Simulation summary

Compound & Symmetry & Case & Functional & Remark & Result & experiment \\
\hline
MnCo2Pd9 & P4/mmm & - & DFT-PBEsol & - & volume 13.9 Å3/atom & - \\
Hg$_{2}$Mn$_{2}$SeTe$_{3}$ & P3m1 & - & DFT (r2SCAN) & - & ρ 6.229 g cm⁻³; nearest-neighbor distance averaged over all atoms 2.727 Å; a-axis lattice constant 4.514 Å; lattice parameter c 14.70 Å; mean bond length between the Mn site and its 4 nearest neighbours 2.753 Å & - \\
C$_{8}$H$_{5}$BrN$_{2}$O$_{6}$ & P-1 & - & r2SCAN+D3(BJ) & - & theoretical energy gap 2.76 eV & - \\
Ni$_{5}$Al$_{6}$ & Immm & +1% (001) biaxial strain & EAM (force field) & - & energy difference ΔE with respect to the unstrained lattice 2.050 meV atom⁻¹; half-trace of the in-plane stress tensor (compression negative) 2.609 GPa & - \\
TiMoS$_{2}$Te$_{2}$ & P-6m2 & +1.5% (0001) biaxial strain & r2SCAN+rVV10 & - & density of states within about 0.2 eV of the Fermi energy 0.573 states/eV per atom; spin polarisation in the vicinity of the Fermi level 43.25 %; highest spin magnetic moment among all atomic sites 0.177 μ_B & - \\
CaMn$_{3}$SiGe$_{3}$O$_{12}$ & R-3 & - & PBEsol+SOC & not the ground state; doubtful & directional harmonic mean hole mass ⟨1/m$_{h}$*⟩⁻¹ 5.736 m0 & - \\
La$_{2}$Ir$_{3}$CuGa$_{4}$ & P-4m2 & - & DFT (LDA) & - & density of states within about 0.2 eV of the Fermi energy 0.715 states/eV per atom & - \\
VAl$_{2}$Mo$_{2}$C$_{5}$ & R3m & - & LAK & - & density of states within about 0.2 eV of the Fermi energy 0.393 states/eV per atom & - \\
InGa$_{7}$Se$_{7}$S & P3m1 & +2% (0001) biaxial strain & rev-vdW-DF2 & doubtful: the gap is so narrow that the bands may be inverted & directional harmonic mean hole mass ⟨1/m$_{h}$*⟩⁻¹ 0.116 m0 & - \\
Fe3N & P6322 & spins parallel & vdW-DF2 & - & theoretical energy gap 0.00 eV & - \\
LaLuAl$_{2}$O$_{6}$ & P4/mmm & at p = 6 GPa & TPSS & - & directional harmonic mean hole mass ⟨1/m$_{h}$*⟩⁻¹ 0.850 m0 & - \\
Fe$_{3}$SnCd$_{2}$ & P4/mmm & - & DFT-PBEsol & - & softest optical mode frequency at q = 0 (negative if unstable) 89.52 cm⁻¹ & - \\
NiPtAu$_{2}$Ag$_{4}$ & Pm & - & DFT (r2SCAN) & - & volume 16.2 Å3/atom & - \\
AgBi2F8 & C2/m & - & PET-MAD-S 1.6 (machine-learned potential) & - & isotropic shear modulus μ (Hill approximation) 24.40 GPa; VRH Young's modulus 63.20 GPa; Poisson's ratio (Hill) 0.295; longitudinal acoustic velocity (polycrystalline average) 3.333 km s⁻¹; isotropic aggregate V$_{S}$ 1.796 km s⁻¹; θ$_{D}$ from the mean sound velocity 250.5 K & - \\
NaRhS2 & P-3m1 & - & DFT (r2SCAN) & - & volume 17.8 Å3/atom & - \\
Cd$_{2}$SnSSe$_{2}$ & P-3m1 & - & AM05 & without LO-TO splitting & highest optical phonon frequency at Γ 211 cm⁻¹ & - \\
Rb$_{2}$SnH$_{5}$F & I4mm & - & DFT (r2SCAN) & - & theoretical energy gap 2.36 eV & - \\
Ca$_{2}$Cu$_{2}$ZnO$_{2}$S$_{2}$ & I4/mmm & +3% (100) biaxial strain & DFT-PBEsol & - & directional harmonic mean hole mass ⟨1/m$_{h}$*⟩⁻¹ 0.700 m0; energy difference ΔE with respect to the unstrained lattice 11.93 meV atom⁻¹; half-trace of the in-plane stress tensor (compression negative) 4.394 GPa & - \\
chalcopyrite MgSiP$_{2}$ & - & +0.5% [100] uniaxial strain & DFT-PBEsol & - & theoretical energy gap 1.12 eV & unstrained MgSiP2 (chalcopyrite, I-42d): band gap = 2.34 eV (UV-vis-NIR transmittance) \\
Mo$_{3}$Au$_{2}$ & I4/mmm & lattice fixed to that of Nb$_{3}$Au$_{2}$ & PET-MAD-S 1.6 (machine-learned potential) & - & C44 67.21 GPa; Poisson's ratio (Hill) 0.331; longitudinal acoustic velocity (polycrystalline average) 3.869 km s⁻¹; isotropic aggregate V$_{S}$ 1.947 km s⁻¹; θ$_{D}$ from the mean sound velocity 249.0 K & - \\
Fe5Co4Pd & P4/mmm & - & DFT-PBEsol & - & net spin moment 2.09 μ_B/atom & - \\
In4TeS3 & P21 & - & PET-MAD-S 1.6 (machine-learned potential) & - & isotropic shear modulus μ (Hill approximation) 17.27 GPa; VRH Young's modulus 42.51 GPa; highest zone-center phonon frequency of the computed cell 318.9 cm⁻¹; ΔE relative to the Pm configuration 0.332 meV atom⁻¹; Poisson's ratio (Hill) 0.231; longitudinal acoustic velocity (polycrystalline average) 3.072 km s⁻¹ & - \\
Pd$_{6}$BBi$_{2}$ & Fm-3m & - & hybrid DFT (HSE06) & - & volume 16.5 Å3/atom & - \\
Sb4Se3 & R-3m & +1.5% biaxial strain in the (0001) plane & rev-vdW-DF2 & - & volume 28.5 Å3/atom & - \\
MgLi$_{2}$SnSe$_{4}$ & I-4 & - & PET-MAD-S 1.6 (machine-learned potential) & - & volume 25.8 Å3/atom & - \\
BaLa2O4 & Cmcm & +0.75% uniaxial strain along [100] & PET-MAD-S 1.6 (machine-learned potential) & - & volume 18.4 Å3/atom & - \\
Sc$_{4}$BiSe$_{3}$ & Pmmm & - & DFT-PBEsol & - & E$_{form}$ -1.39 eV atom⁻¹ & - \\
CdPb$_{3}$S$_{3}$Se & R3m & - & DFT (r2SCAN) & - & E$_{form}$ -0.66 eV atom⁻¹ & - \\
ordered GeSe$_{0.75}$Te$_{0.25}$ & R3m & - & r2SCAN+rVV10 & doubtful: it includes the strain energy of another functional's geometry & E$_{form}$ 0.00 eV atom⁻¹ & - \\
ZrIrAl & P-62m & - & HSEsol & - & density of states within about 0.2 eV of the Fermi energy 0.428 states/eV per atom & - \\
FrKNaAs & P-3m1 & - & DFT-PBEsol & - & softest optical mode frequency at q = 0 (negative if unstable) 21.83 cm⁻¹ & - \\
Mo$_{4}$Zr & I4/m & lattice fixed to that of Ta$_{4}$Zr & DFT (r2SCAN) & - & nearest-neighbor distance averaged over all atoms 2.854 Å; mean bond length between the Mo site and its 14 nearest neighbours 3.101 Å & - \\